{"formula": "CdO", "sg": "Fm-3m, No. 225", "experiment": "volume = 12.94 Å³/atom (diffraction)", "xc": "r²SCAN+D3(BJ)", "volume [Å³/atom]": 12.9}
{"formula": "AlInPSb", "sg": "P-4m2, No. 115", "xc": "r2SCAN", "hole mass (harmonic mean over directions) [m_e]": 0.173}
{"formula": "AlSc4BN6", "sg": "P3m1, No. 156", "xc": "LDA", "theoretical smallest direct gap [eV]": 2.482}
{"formula": "V2TiNbSi4", "sg": "Pmmm, No. 47", "xc": "PET-MAD-S 1.6 (machine-learned potential)", "volume [Å³/atom]": 13.9}